[r2SCAN meta-GGA] beta-AuTi₃: mean density of states in a window of roughly ±0.4 eV centred on EF = 0.994 states/eV per atom
[DFT (PBE)] Al₅CuNi (space group R3m), neutral Al-site vacancy (V_Al) (site 3 of 5), 28-atom cell: mean density of states in a window of roughly ±0.4 eV centred on EF = 0.409 states/eV per atom
[DFT-LDA] C₂Mo₃N₂Ti (space group P-3m1): mean density of states in a window of roughly ±0.4 eV centred on EF = 0.372 states/eV per atom
[r2SCAN+D3(BJ)] La3Al11 (space group C2/m): mean density of states in a window of roughly ±0.4 eV centred on EF = 0.330 states/eV per atom
[DFT (PBEsol)] Au2In3Sb (space group R3m), neutral Sb-on-Au antisite (next to 5 In and 3 Sb), under +2% of biaxial strain in the (0001) plane (on the ordered crystal's own axes), 24-atom cell (remark: doubtful): mean density of states in a window of roughly ±0.4 eV centred on EF = 0.402 states/eV per atom
[optB88-vdW] CN₂Nb₆ (space group P312): mean density of states in a window of roughly ±0.4 eV centred on EF = 0.383 states/eV per atom, energy of mixing ΔE_mix (reference states: Nb₂N and Nb₂C, both in space group P-31m) = -21.88 meV/atom
[DFT (PBEsol)] AlCNbW (space group P6₃mc), neutral W-site vacancy (V_W), 32-atom cell: mean density of states in a window of roughly ±0.4 eV centred on EF = 0.364 states/eV per atom
[DFT (PBEsol)] epsilon-Fe₃N: mean density of states in a window of roughly ±0.4 eV centred on EF = 0.918 states/eV per atom, spin polarization around the Fermi energy = -36.18 %, maximum local spin moment = 1.949 Bohr magnetons [lab value: ordered moment 2 μB (powder, for Fe, SQUID magnetometry)]
[DFT (PBEsol)] Ba2LaCu3O6 (space group P4/mmm), Rb substituting for Ba, 1 in 4 (remark: doubtful): mean density of states in a window of roughly ±0.4 eV centred on EF = 0.372 states/eV per atom
[r2SCAN meta-GGA] CHf₄N₃ (space group Cmmm), N-site B (B_N) (site 1 of 2), 16.7% B: mean density of states in a window of roughly ±0.4 eV centred on EF = 0.214 states/eV per atom
[DFT (PBEsol)] MoO₉Re₂ (space group P-3m1): mean density of states in a window of roughly ±0.4 eV centred on EF = 0.183 states/eV per atom
[WC] LaPbSiZn₃ (space group P6₃/mmc) (remark: doubtful): mean density of states in a window of roughly ±0.4 eV centred on EF = 0.473 states/eV per atom